Simulation summary

hybrid DFT (HSE06) predicts that 27R-SiC in R3m (-1.5% uniaxial strain along [1-100]) (remark: without LO-TO splitting) has a highest Γ-point phonon frequency of 985 cm⁻¹. Experiment gives unstrained SiC (3-layer polytype, F-43m) a highest zone-centre phonon of 795 cm⁻¹ (Raman).
HISS+SOC gives LaAu2Zn2 in #139 ([001] axis strained by +1.5%, remaining dimensions unchanged) a computed band gap of 0.00 eV.
DFT (r2SCAN) predicts that SrGaAlTe4 in #125 (remark: doubtful) has an average high-frequency dielectric constant of 7.293 and a long-wavelength index of refraction (isotropic average) of 2.701.
DFT-PBEsol predicts that BeZn3S2Se2 in #35 has a directionally averaged hole effective mass (harmonic mean) of 0.397 m_e, a Voigt–Reuss–Hill shear modulus of 36.39 GPa, a Young's modulus (Voigt–Reuss–Hill average) of 94.00 GPa, a Poisson's ratio (Voigt–Reuss–Hill average) of 0.291 and a longitudinal sound velocity v_l (polycrystalline) of 5.191 km/s.